[DD-r2SCANH] K2NiF4-type Ca₂SiO₄ (space group I4/mmm), Si-site Pd, 1 out of 5: calculated maximum bandgap in the neighbourhood of the Fermi energy = 4.873 eV, calculated HOMO-LUMO gap = 4.873 eV
[MS-B86bl] β-Ge₃N₄ (space group P6₃/m): calculated maximum bandgap in the neighbourhood of the Fermi energy = 2.430 eV, calculated HOMO-LUMO gap = 2.430 eV
[GW (G0W0@r2SCAN)] In2GaAl4P7 (space group Imm2): calculated maximum bandgap in the neighbourhood of the Fermi energy = 2.042 eV, calculated HOMO-LUMO gap = 2.042 eV
[PBE0] In4Ga3P2As5 (space group Cm): calculated maximum bandgap in the neighbourhood of the Fermi energy = 1.120 eV, calculated HOMO-LUMO gap = 1.120 eV
[PBEsol] BaSrBiSbO₆ (space group R3), Bi-site Pb, 1 out of 4: calculated maximum bandgap in the neighbourhood of the Fermi energy = 1.345 eV, calculated HOMO-LUMO gap = 0.000 eV
[HSE06] ordered Ga₀.₇₅Al₀.₂₅As (space group P2₁), neutral Ga self-interstitial, supercell of 64 atoms: calculated maximum bandgap in the neighbourhood of the Fermi energy = 0.420 eV, calculated HOMO-LUMO gap = 0.000 eV; vs experiment: Ga0.75Al0.25As (alloy, F-43m): band gap 1.81 eV (film, 300 K, direct, reflectivity)
[SCAN+rVV10] AgCd2GaTe4 (space group I-42m): calculated maximum bandgap in the neighbourhood of the Fermi energy = 0.663 eV, calculated HOMO-LUMO gap = 0.663 eV
[DD-r2SCANH] Y3GaS6 (space group Cmc21), In substituting for Ga, 1 in 4: calculated maximum bandgap in the neighbourhood of the Fermi energy = 3.544 eV, calculated HOMO-LUMO gap = 3.544 eV; vs experiment: undoped Y3GaS6 (Cmc21): band gap 2.88 eV (powder, optical absorption edge)